{"compound": "TaNbS₈", "space_group": "P422", "method": "DFT-LDA", "theoretical bandgap energy [eV]": 0.00}
{"compound": "Al₆N₅As", "space_group": "Cm", "method": "r2SCAN meta-GGA", "average As-site bond length (4 nearest neighbors) [angstrom]": 2.257}
{"compound": "ZrSnSSe₃", "system": "two-dimensional (2D) nanosheet, uniaxial ε = +1.2% along the shortest lattice translation", "method": "DFT (PBE)", "energy difference ΔE with respect to the unstrained lattice [meV atom⁻¹]": 0.988, "in-plane uniaxial stress (+ tensile, − compressive) [N/m]": 0.636}
{"compound": "In₃Ga₅Se₆S₂", "space_group": "P3m1", "system": "-1% isotropic strain within the (0001) plane", "method": "rev-vdW-DF2", "hole effective mass (harmonic mean over directions) [m_e]": 0.241, "energy difference ΔE with respect to the unstrained lattice [meV atom⁻¹]": 1.748, "average in-plane normal stress (+ tensile, − compressive) [GPa]": -1.005}
{"compound": "alpha-quartz SiO₂", "space_group": "P3₂21", "system": "+1.5% isotropic strain within the (112̄0) plane", "method": "GW (G₀W₀@PBE)", "theoretical Eg (direct) [eV]": 9.174, "experiment": "unstrained SiO2 (P42/mnm): optical gap 8.75 eV (single crystal, 290 K, optical absorption threshold)"}
{"compound": "ScBi2GaO6", "space_group": "R-3", "system": "-3% biaxial strain in the (0001) plane", "method": "MACE-MPA-0 (machine-learned potential)", "V/N [A^3/atom]": 12.8}
{"compound": "SnSi₃", "space_group": "P3m1", "system": "at a pressure of 1 GPa", "method": "GFN1-xTB (tight binding)", "frequency of the lowest Γ-point optical mode (negative values denote imaginary frequencies) [cm⁻¹]": 50.89}
{"compound": "CaCdZnTe3", "space_group": "P3m1", "method": "GLLB-SC", "hole effective mass (harmonic mean over directions) [m_e]": 0.482}
{"compound": "Fe₆PtNi", "space_group": "P4/mmm", "method": "SevenNet-0 (machine-learned potential)", "remark": "doubtful: it relaxed to a cell whose proportions differ from the given one's by over 8%", "V/N [A^3/atom]": 12.3}
{"compound": "Ga₄P₃As", "space_group": "Pm", "method": "WC", "theoretical Eg (direct) [eV]": 1.070}
{"compound": "O3-KCrS₂", "system": "-2.4% isotropic strain within the (0001) plane", "method": "r2SCAN meta-GGA", "magnetic moment per atom [Bohr magnetons per atom]": 0.75}
{"compound": "SnGeO₂", "space_group": "P4/nmm", "system": "+1.5% isotropic strain within the (001) plane", "method": "rev-vdW-DF2", "frequency of the lowest Γ-point optical mode (negative values denote imaginary frequencies) [cm⁻¹]": -73.73}
{"compound": "FeNiSi₄", "space_group": "P4/mmm", "method": "PET-OMat-S (machine-learned potential)", "heat of formation [eV per atom]": -0.36}
{"compound": "Ti2Pt2SiGe", "space_group": "P-4m2", "system": "+1.6% biaxial strain in the (001) plane", "method": "GW (G₀W₀@PBE)", "theoretical Eg (direct) [eV]": 1.188}
{"compound": "half-Heusler YPtBi", "system": "uniaxial strain ε = +1.6% along [001]", "method": "MACE-MPA-0+D3(BJ) (machine-learned potential)", "energy difference ΔE with respect to the unstrained lattice [meV atom⁻¹]": 1.996, "uniaxial stress σ (positive in tension) [GPa]": 1.610}
{"compound": "Mo2S3Te", "space_group": "P-6m2", "system": "-1% biaxial strain in the (0001) plane", "method": "DFT-LDA", "energy difference ΔE with respect to the unstrained lattice [meV atom⁻¹]": 2.754, "average in-plane normal stress (+ tensile, − compressive) [GPa]": -2.421}
{"compound": "LiAlSi", "space_group": "P4/nmm", "method": "r2SCAN meta-GGA", "K0 [GPa]": 48}
{"compound": "Al₃PAs₂", "space_group": "Imm2", "system": "uniaxial strain ε = -1% along [010]", "method": "PBEsol+SOC", "remark": "doubtful", "effective mass of electrons [m_e]": 0.31}
{"compound": "rock-salt HfN", "method": "optB86b-vdW", "DOS at EF [states/eV per atom]": 0.309, "average vF [10⁵ m/s]": 10.83}
{"compound": "CsGeCl₃", "space_group": "R3m", "method": "DFT (PBEsol)", "effective mass of electrons [m_e]": 0.49}
{"compound": "SnMgO2", "space_group": "P4mm", "system": "at 4 GPa", "method": "DFT-LDA", "V/N [A^3/atom]": 14.7}
{"compound": "Ta2O5", "space_group": "Pmmn", "method": "DFT (PBEsol)", "a [angstrom]": 3.845, "unit-cell edge length b [angstrom]": 13.02, "unit-cell edge length c [angstrom]": 3.867, "mass density [g/cm³]": 7.584, "average nearest-neighbor distance ⟨dNN⟩ [angstrom]": 1.930, "experiment": "Ta2O5 (rhombic): density 8.2 g/cm³"}
{"compound": "Pt₂Pd₂GeNi", "space_group": "Pmmm", "method": "DFT (PBEsol)", "heat of formation [eV per atom]": -0.10}
{"compound": "Mo₇Ag", "space_group": "C2/m", "system": "-1% isotropic strain within the (001) plane", "method": "DFT (PBEsol)", "electronic density of states near the Fermi level (within about 0.2 eV) [states/eV per atom]": 0.691, "energy difference ΔE with respect to the unstrained lattice [meV atom⁻¹]": 4.177, "average in-plane normal stress (+ tensile, − compressive) [GPa]": -4.199}
{"compound": "CrOBr", "system": "two-dimensional (2D) nanosheet", "method": "WC", "largest on-site spin moment [μ_B]": 2.707}
{"compound": "NbSb₂", "space_group": "C2/m", "method": "DFT (PBEsol)", "V/N [A^3/atom]": 22.2, "experiment": "volume 22.35 Å³/atom (diffraction)"}
{"compound": "Cu2PtNi", "space_group": "Cmmm", "method": "DFT-LDA", "remark": "doubtful: it includes the strain energy of another functional's geometry", "heat of formation [eV per atom]": 0.06}
{"compound": "SrCaTa₂O₆", "space_group": "I4̄2m", "method": "DFT (PBEsol)", "remark": "doubtful: it includes the strain energy of another functional's geometry", "heat of formation [eV per atom]": -3.05}
{"compound": "MgO", "space_group": "Fm3̄m", "method": "DFT (PBE)", "Voigt–Reuss–Hill shear modulus [GPa]": 117.2, "VRH Young's modulus [GPa]": 278.6, "elastic modulus C11 [GPa]": 267.3, "elastic modulus C12 [GPa]": 89.95, "elastic modulus C44 [GPa]": 141.3, "experiment": "shear modulus 130 GPa (periclase, 298 K), Young's modulus 332 GPa (polycrystal), C11 289.2 GPa (single crystal, 298 K), C12 95.1 GPa (293 K), C44 156 GPa (300 K)"}
{"compound": "Mn2AuZn", "space_group": "P4/mmm", "system": "+2% uniaxial strain along [110], other dimensions held", "method": "SevenNet-l3i5 (machine-learned potential)", "remark": "doubtful: it relaxed to a cell whose proportions differ from the given one's by over 8%", "energy difference ΔE with respect to the unstrained lattice [meV atom⁻¹]": 2.848, "uniaxial stress σ (positive in tension) [GPa]": 2.841}
{"compound": "Ge2N2O", "space_group": "Cmc21", "method": "DFT (PBEsol)", "theoretical Eg (direct) [eV]": 2.921}
{"compound": "HfVSi", "space_group": "F4̄3m", "method": "DFT (PBEsol)", "magnetic moment per atom [Bohr magnetons per atom]": 1.22}